We ran r²SCAN on Hf2TiNiPd3As4 (Pm) and found that its average Bader volume per Hf atom is 13.6 Å^3, its average Bader volume per Ti atom is 10.4 Å^3, its average Bader volume per Ni atom is 13.2 Å^3, its average Bader volume per Pd atom is 18.0 Å^3 and its average Bader volume per As atom is 20.4 Å^3.
We ran r²SCAN on HfIr6Zn5 (Cmmm) and found that its color coordinate L* is 74, its a* coordinate in CIELAB color space is 0.00, its color parameter b* is 0.00 and its C*_ab is 0.00.
We ran r²SCAN+rVV10 shifted to the HSE06 gap on C12H12Cl2CuN8O8 (C2/m) and found that its absorption threshold for vertical transitions at α = 1 μm⁻¹ is 4.93 eV, its theoretical excess of the optical onset over the energy gap is 2.03 eV, its absorption threshold for vertical transitions at α = 10 μm⁻¹ is 5.19 eV, its absorption coefficient at 589 nm from direct transitions is 0.00 per μm and its photovoltaic efficiency limit of a 0.5 μm film from direct optical transitions is 0.3 %.
When MnTi3V2(PO4)6 (R3) is calculated with HSE06, the theoretical bandgap energy is 1.66 eV.
When Sr3Au4Bi4 (Immm) is calculated with r²SCAN+rVV10, the average Bader charge of Sr is 1.47 e, the average Bader charge of Au is -0.89 e and the average Bader charge of Bi is -0.22 e.
When Ca2La2Ir (P4/mmm) is calculated with r²SCAN, the D(E_F) is 0.74 per eV per atom.
When Ca2AuGe (P2_1/m) is calculated with r²SCAN, the average Bader charge of Ca is 1.39 e, the average Bader charge of Au is -1.47 e and the average Bader charge of Ge is -1.31 e.
We ran r²SCAN on HfNb5Mo4 (P4/mmm) and found that its shear modulus is 54.6 GPa, its modulus of elasticity in tension is 150 GPa, its Poisson's ratio ν is 0.37, its density ρ is 9.84 g/cm3, its bulk modulus −V(∂P/∂V) is 193 GPa and its Ranganathan–Ostoja-Starzewski anisotropy index is 1.3.
When Na5NpO4 (C2/m) is calculated with r²SCAN+U, the ΔE_f is -2.00 eV per atom.
We ran r²SCAN+U on RaMn2F6 (P-31m) and found that its average Bader charge of Ra is 1.80 e, its average Bader charge of Mn is 1.64 e and its average Bader charge of F is -0.85 e.
When Ra2TeSe2 (I4/mmm) is calculated with r²SCAN+rVV10, the average volume per atom is 36.4 Å^3/atom.
When Ac3WO6Cl3 (P63/m) is calculated with r²SCAN, the magnitude of C_Q(O) is 2.60 MHz, the O NQR frequency ν_NQR (highest line) is 0.706 MHz, the principal component of the electric field gradient at the chlorine site is -2.88 ×10²¹ V/m², the Cl-site field-gradient asymmetry parameter is 0.45, the magnitude of C_Q(Cl) is 5.68 MHz and the Cl NQR frequency ν_NQR (highest line) is 2.93 MHz.
We ran r²SCAN on Ba5Au4 (P2_1/c) and found that its average volume per atom is 36.1 Å^3/atom.
When Ag(PF6)2 (P-1) is calculated with HSE06, the largest unsigned sphere-projected magnetic moment among silver sites is 0.66 μ_B.
We ran r²SCAN on AgGaO(SeO4) (C2/c) and found that its theoretical bandgap energy is 1.22 eV.
When Y2GaSn2 (C2/m) is calculated with r²SCAN, the average volume per atom is 25.5 Å^3/atom.
When spinel Y2MgS4 (Fd-3m) is calculated with r²SCAN, the average Bader volume per Y atom is 14.3 Å^3, the average Bader volume per Mg atom is 6.9 Å^3 and the average Bader volume per S atom is 34.4 Å^3.
When BaPtH6 (R-3m) is calculated with r²SCAN, the principal component of the electric field gradient at the barium site is 3.69 ×10²¹ V/m², the Ba-site field-gradient asymmetry parameter is 0.00, the magnitude of C_Q(Ba) is 21.1 MHz, the Ba NQR frequency ν_NQR (highest line) is 10.5 MHz, the principal component of the electric field gradient at the hydrogen site is 1.30 ×10²¹ V/m² and the H-site field-gradient asymmetry parameter is 0.14.
We ran r²SCAN+U on LaNiNpO6 (P-31c) and found that its energy above hull (E_hull) is 31 meV per atom, its density ρ is 6.84 g/cm3 and its spin-orbit-corrected formation energy per atom is -2.800 eV per atom.
We ran r²SCAN on SrRh4Si4 (P4_2/nmc) and found that its ΔE_f is -0.83 eV per atom.
When tetragonal spinel copper manganite is calculated with r²SCAN, the average spin moment per Mn atom including induced moments is 3.49 μ_B.
When BaMnF5 (C2/c) is calculated with r²SCAN+U, the average volume per atom is 14.4 Å^3/atom. Experiment gives BaMnF5 (P212121) a volume of 14.30 Å³/atom (diffraction).
We ran r²SCAN+rVV10 on C18H54B2P2Si4 (P-1) and found that its density of states effective mass for electrons is 0.75 mₑ, its electron effective density of states (Nc) at 300 K is 1.6e+19 cm⁻³, its E_CB2 − E_CB1 is 0.35 eV, its hole effective mass is 33 mₑ, its hole DOS mass m_dh is 13 mₑ and its N_V (300 K) is 1.2e+21 cm⁻³.
We ran r²SCAN on CrSnSe3 (R-3) and found that its chromium 3d density of states at the Fermi energy per eV per chromium atom is 0.37, its tin 5s density of states at the Fermi energy per eV per tin atom is 0.35, its tin 5p density of states at the Fermi energy per eV per tin atom is 0.050 and its selenium 4p density of states at the Fermi energy per eV per selenium atom is 0.36.